DFT results

r2SCAN+rVV10 predicts that MgCd2Te3 in I-4m2 has a V/N of 34.2 Å^3/atom.
r2SCAN+rVV10 predicts that yttrium pyrogermanate in P2_1/c has a V/N of 13.7 Å^3/atom. Experiment gives Y2Ge2O7 (P43212) a volume of 13.01 Å³/atom (295 K, diffraction).
DFT-r2SCAN gives SrPd2Sb2 in P4/nmm a V/N of 23.5 Å^3/atom.
DFT-HSE06 gives Pb15CdZr16O48 in Imm2 a V/N of 14.5 Å^3/atom.
DFT-r2SCAN gives Sr4CoNbO8 in Cmmm a V/N of 13.4 Å^3/atom.
DFT-r2SCAN predicts that Y4C in P-3m1 has a V/N of 27.8 Å^3/atom.
DFT-r2SCAN predicts that ZrOsBe4 in F-43m has a V/N of 11.1 Å^3/atom.
DFT-r2SCAN gives VFeSb in F-43m a V/N of 16.7 Å^3/atom.
optB86b-vdW predicts that InGeTe3 in R-3 has a V/N of 31.7 Å^3/atom.
r2SCAN+rVV10 gives beryllium telluride in F-43m a V/N of 22.6 Å^3/atom.
DFT-r2SCAN gives CaNi4Ga2 in P4_2/mnm a V/N of 14.0 Å^3/atom.
r2SCAN+rVV10 gives Ag3HfF7 in Cm a V/N of 14.0 Å^3/atom.
r2SCAN+rVV10 gives lithium hexafluoroantimonate in R-3 a V/N of 12.0 Å^3/atom.
DFT-r2SCAN gives HfZr7N8 in Fm-3m a V/N of 12.0 Å^3/atom.
r2SCAN+rVV10 predicts that Ag16Sn7IrTe8S16 in Fmm2 has a V/N of 26.3 Å^3/atom.
HSEsol predicts that YSc3O6 in Ia-3 has a V/N of 12.3 Å^3/atom.